formula, symmetry, case, functional, remark, result, experiment
NaB3H8, Pmn21, -, r2SCAN+rVV10, -, net magnetic moment 0.0 μB per atom, -
Hf8MnTe6, Pmmn, -, r2SCAN+rVV10, -, volume 25 Å³ per atom, -
Mn4Fe2Ga3, C2/m, "double counting: fixed, bands: pbesol, kelvin: 600", "PBEsol+DMFT at 600 K with a fixed double counting, paramagnetic", -, paramagnet's gap by DMFT 0.0 eV; paramagnet's largest lasting local moment along one axis by DMFT 3.09 μB; largest instantaneous local moment along one axis by DMFT 3.33 μB, -
Cd2SbAs2Cl, C2/c, -, r2SCAN+rVV10, -, shear modulus 15 GPa; Young's modulus 40 GPa, -
Ni3Pr2Ge5, Ibam, -, r²SCAN, 4f moments left out, net magnetic moment 0.0 μB per atom, -
Al2CuMn, P4/mmm, no spin, r²SCAN, -, density 5.75 g/cm³; cohesive energy 3.68 eV/atom; states at Fermi level 1.057 per eV per atom, -
RuInO4, P2_1/c, -, r²SCAN, -, formation energy -1.4 eV per atom, -
quadruple perovskite V4Mn3CaO12, -, (110) surface plane, r²SCAN, -, surface energy 1.4 J/m², -
monoclinic double perovskite NbYSr2O6, -, -, r²SCAN, -, calculated band gap 3.8 eV, "band gap = 3.9 eV (powder, diffuse reflectance)"
Li2BF5, I4_1/amd, -, "diffusion Monte Carlo on cohesion (with LDA's fixed nodes, against r2SCAN+rVV10)", -, correction by diffusion Monte Carlo to the cohesive energy 0.00 eV per atom, -
SnCd3K2As4, Cm, -, r2SCAN+rVV10, -, calculated band gap 0.0 eV, -
Co3Fe2Th, Cmmm, -, r²SCAN, -, bulk modulus 138 GPa, -
VTe, P4/nmm, -, "r2SCAN+DMFT at 600 K with a fixed double counting, paramagnetic", -, paramagnet's gap by DMFT 0.0 eV; largest instantaneous local moment along one axis by DMFT 1.97 μB; paramagnet's largest lasting local moment along one axis by DMFT 0.64 μB, -
Ge3Se4, I222, -, r2SCAN+rVV10, -, volume 27 Å³ per atom, -
AlIn2N3, Cmc2_1, -, r²SCAN, -, shear modulus 77 GPa; Young's modulus 200 GPa, -
GaZnPS, R3m, -, AFQMC on cohesion (against r2SCAN), -, correction by AFQMC to the cohesive energy 0.07 eV per atom, -